First-principles data

At the r2SCAN+rVV10 level, a (110)-oriented surface of orthorhombic lithium gallium diselenide shows an E_surf of 0.57 J/m².

According to r2SCAN+D4, Sb3AsI12Br8Cl24 (space group P-1) has a cell volume per atom of 33.6 Å³/atom.

According to r²SCAN, Cs2Cu6S5 (space group I4/mmm) has a K0 of 47 GPa.

At the r²SCAN level, YAl₇N₈ (space group Cm) shows a net spin moment of 0.00 μB per atom.

At the HSE06 level, Ba₁₁Ir₄O₂₄ (space group I4₁/a) shows a calculated smallest valence-to-conduction band separation at the same k-point of 0.96 eV.

As measured, Na3ScF6 (P21/c) has a volume of 13.20 Å³/atom (diffraction). According to r2SCAN+rVV10, sodium hexafluoroscandate (space group Ia3̄) has a cell volume per atom of 13.6 Å³/atom.

According to HSEsol, BaCaH₄ (space group P4/nmm) has a heat of formation of -0.62 eV/atom.

At the the study of doping limits (r2SCAN, against HSE06's band edges) level, Nd₂ZnO₄ (space group P4₂/ncm) shows an n-type doping limit below the CBM of 1.47 eV.

At the r²SCAN level, BaCo₂Si₂ (space group Pnma) shows a cell volume per atom of 20.5 Å³/atom.

According to GW (G0W0@r2SCAN), KZn₂RhSe₄ (space group P3̄m1) (start: r²SCAN) has a calculated band gap Eg of 1.93 eV.

According to r²SCAN, ScZr₃C₂ (space group P3̄m1) has a crystallographic density Dx of 5.45 g/cc, a ΔE vs. competing phases of 36 meV/atom, a crystal binding energy relative to isolated atoms of 6.76 eV/atom and a N(EF) of 0.36 per eV per atom.

At the r2SCAN+U level, Ba3NiO4 (space group R-3) shows a crystallographic density Dx of 5.99 g/cc and a ΔE vs. competing phases of 30 meV/atom.

According to HSE06, Ca3PbSn4O12 (space group Pm) has a calculated band gap Eg of 2.97 eV.

According to r²SCAN, CsLaTe₂ (space group R3̄m) has a net spin moment of 0.00 μB per atom.

At the r²SCAN level, a (111)-oriented surface of LiRhCdSn (space group F4̄3m) (remark: on the Cd side of (111), nearest to Rh) shows a r2SCAN activation energy for H₂ dissociation from the gas phase of 0.13 eV and a r2SCAN TS energy for H₂ dissociation relative to the gas-phase molecule and clean surface of 0.13 eV.

At the r2SCAN, against HSE06's band edges level, P on S's site in K3Y3AgMg4GaSe3S9 (space group P3) shows an acceptor ionization energy ΔEA from the valence band edge of 0.93 eV and an ionization energy of the deepest defect level, measured from the nearer band edge of 0.93 eV.